First-principles data

cubic K₂OsBr₆ in Fm3̄m, -2% uniaxial strain along [111]; PBEsol; volume: 29.2 Å³ per atom [expt.: unstrained K2OsBr6 (Fm-3m): volume = 30.35 Å³/atom (diffraction)]
tetragonal BaRuO₄ in I4₁/amd; r2SCAN; calculated bandgap: 1.14 eV
hexagonal Fe₆GaSi in P6̄m2; SevenNet-l3i5 (machine-learned potential) (remark: without LO-TO splitting); ω_max(Γ): 308 cm⁻¹
monoclinic Sb₂AsO₂ in C2/m; rev-vdW-DF2; formation energy from the elements: -0.84 eV per atom
hexagonal TaRu₂ in P6₄22; PBEsol (remark: without LO-TO splitting); ω_max(Γ): 222 cm⁻¹
tetragonal MgO₁₀ in P4/mmm; rev-vdW-DF2; formation energy from the elements: -0.25 eV per atom
monoclinic Ba₂BiPO₂Te₃ in Cm; HSE06; calculated smallest valence-to-conduction band gap at the same k-point: 1.645 eV
tetragonal NbW₂Mo₄ in I4mm; r2SCAN; formation energy from the elements: -0.04 eV per atom
tetragonal ZnAu in P4/mmm, on the lattice of TaAu; PBEsol; Debye temperature (elastic): 125.9 K
SnSiO4 in Cmmm; HSE06; formation energy from the elements: -2.08 eV per atom
rhombohedral CsBrF₆ in R3̄m, -3% uniaxial strain along [0001]; HSE06; volume: 19.6 Å³ per atom [expt.: unstrained CsBrF6 (R-3): volume = 17.48 Å³/atom (diffraction)]
orthorhombic FeWO₄Cl in Pmmn, spins parallel; LDA; maximum local spin moment: 3.839 μB
tetragonal Sr₂Pd₄ZnGe₃ in P4̄m2; PBEsol; formation energy from the elements: -0.70 eV per atom
NbFeIrNi in Pmmm, -4.5% biaxial strain in the (001) plane; PET-OMat-S (machine-learned potential); strain energy per atom: 50.40 meV per atom; average in-plane stress (tensile positive): -15.68 GPa
monoclinic Fe₂Pt₃Ni₂ in Cm, -3% biaxial strain in the (010) plane; PBEsol; volume: 12.5 Å³ per atom
trigonal PoBiBr in P3m1, +2% uniaxial strain along [11-20]; HSE06+D3; calculated bandgap: 1.18 eV